Computed values

HSE06 gives Ag2HgGeTeSe3 [#1] a calculated smallest valence-to-conduction band separation at the same k-point of 1.07 eV.
HSE06 gives AgGa5Te8 [#111] a calculated smallest valence-to-conduction band separation at the same k-point of 1.08 eV.
HSE06 gives CsTaSBr4 [#5] a calculated smallest valence-to-conduction band separation at the same k-point of 3.35 eV and a calculated fundamental gap including spin–orbit effects of 3.17 eV.
HSE06 gives In6Se7 [#11] a calculated smallest valence-to-conduction band separation at the same k-point of 0.42 eV and a calculated fundamental gap including spin–orbit effects of 0.42 eV. As measured, it has a smallest direct gap of 0.77 eV (300 K, microthermoreflectance) and a band gap of 0.52 eV (thermal activation of intrinsic conductivity).
HSE06 predicts that CaPbTe2 [#141] has a calculated smallest valence-to-conduction band separation at the same k-point of 1.93 eV.
HSE06 predicts that SrSnGeO5 [#2] has a calculated smallest valence-to-conduction band separation at the same k-point of 4.52 eV.
HSE06 gives CaMgF4 [#15] a calculated smallest valence-to-conduction band separation at the same k-point of 9.43 eV.
HSE06 predicts that Na2MnCl4 [#55] has a calculated smallest valence-to-conduction band separation at the same k-point of 5.38 eV.
HSEsol gives Na3AlAs2 [#72] a calculated smallest valence-to-conduction band separation at the same k-point of 1.74 eV, a calculated fundamental gap including spin–orbit effects of 1.61 eV, a ρ of 2.85 g cm⁻³ and a decomposition energy ΔEd (compound minus competing phases) of -40 meV atom⁻¹. In experiments on it, the density is 2.8 g/cm³ (orthorhombic, calculated from lattice parameters, X-ray).
r2SCAN+U gives ZnAlCrO4 [#74] a calculated smallest valence-to-conduction band separation at the same k-point of 3.60 eV.
HSE06 predicts that Cu2ZnGeTe2S2 [#1] has a calculated smallest valence-to-conduction band separation at the same k-point of 1.25 eV.
HSE06 predicts that magnesite (MgCO3) [R-3c] has a calculated smallest valence-to-conduction band separation at the same k-point of 7.77 eV, a ρ of 3.00 g cm⁻³ and a decomposition energy ΔEd (compound minus competing phases) of -124 meV atom⁻¹. When it is measured, the density is 3.009 g/cm³ (magnesite, calculated density).
HSE06 gives CdUO4 [R-3m] a calculated smallest valence-to-conduction band separation at the same k-point of 3.93 eV, a ρ of 9.20 g cm⁻³ and a decomposition energy ΔEd (compound minus competing phases) of 60 meV atom⁻¹.
HSE06 predicts that CaFeO4 (calcium ferrate(VI)) [#13] has a calculated smallest valence-to-conduction band separation at the same k-point of 2.28 eV.
HSE06 predicts that Ca3AlSb3 [Pnma] has a calculated smallest valence-to-conduction band separation at the same k-point of 0.76 eV and a calculated fundamental gap including spin–orbit effects of 0.56 eV. In experiments on it, the band gap is 0.65 eV.
HSE06 predicts that AgHg2InSe4 [Cm] has a calculated smallest valence-to-conduction band separation at the same k-point of 0.23 eV.